Cd6Hg2Se5Te3 (space group P3m1) | Stillinger-Weber (force field) | Hill-averaged shear modulus G_H: 22.94 GPa | Hill Young's modulus E_H: 59.37 GPa | single-crystal elastic constant C11: 79.01 GPa | single-crystal elastic constant C12: 33.09 GPa | single-crystal elastic constant C13: 30.57 GPa | single-crystal elastic constant C33: 85.68 GPa
CsAlS2 (space group C2/c), -0.75% uniaxial strain along [010] | HSE06 | volume per atom: 32 Å3/atom
rutile VO2 (space group P42/mnm) | HSEsol | calculated band gap: 0.0 eV; vs lab value: VO2 (phase not stated): band gap = 0.6 eV (insulating phase)
Cd3Zn3SeTe5 (space group P3m1) | Stillinger-Weber (force field) | single-crystal elastic constant C44: 20.09 GPa | Poisson's ratio (Voigt–Reuss–Hill average): 0.310 | longitudinal sound speed in the polycrystalline material: 3.724 km/s | isotropic aggregate V_S: 1.954 km/s | Debye temperature derived from elastic moduli: 209.4 K
C5H5FAtN (space group P21/m) | HSE06+D3 | calculated minimum direct band gap: 2.742 eV
Hf2Pt3Si4 (space group P-3m1) | AM05 | volume per atom: 18 Å3/atom
dimagnesium carbide (Mg2C) (space group Fm-3m), -2% uniaxial strain parallel to [111] | PBEsol+D3(BJ) | volume per atom: 13 Å3/atom
C20H17ClN2O4 (space group P1), under an applied pressure of 4 GPa | PBEsol0 | calculated band gap: 4.7 eV
BaCa2Hg4 (space group Immm) | AM05 | N(E) within ~0.2 eV of E_F: 0.674 states/eV per atom
Sn3Ge2Si7 (space group P3m1), (11-20) in-plane biaxial strain of -1% | r²SCAN | strain energy per atom: 2.544 meV atom⁻¹ | average in-plane stress (tensile positive): -1.716 GPa
Hg2SiSe4 (space group I-42m), on the lattice of Hg2SiS4 | SG4 | B_0: 52 GPa
Zr2PbP (space group P63/mmc), -1.5% biaxial strain in the (10-10) plane | GGA-PBEsol | strain energy per atom: 2.604 meV atom⁻¹ | average in-plane stress (tensile positive): -1.528 GPa
thiourea (CH4N2S) (space group Pnma), under an applied pressure of 4 GPa | vdW-DF | electron effective mass m*: 1.32 m_e
Kr (space group Im-3m) | r²SCAN+D3(BJ) | electron effective mass m*: 0.48 m_e; vs lab value: Kr (solid, Fm-3m): electron mass = 0.5 m_e (from Wannier series of methyl iodide impurity, impurity absorption spectra)
zinc selenide (ZnSe) (space group P63/mmc) | LDA | volume per atom: 22 Å3/atom; vs lab value: ZnSe (F-43m): volume = 22.55 Å³/atom (diffraction)
MgSc2N (space group P63/mmc) | GGA-PBEsol | ΔH_f: -1.1 eV atom⁻¹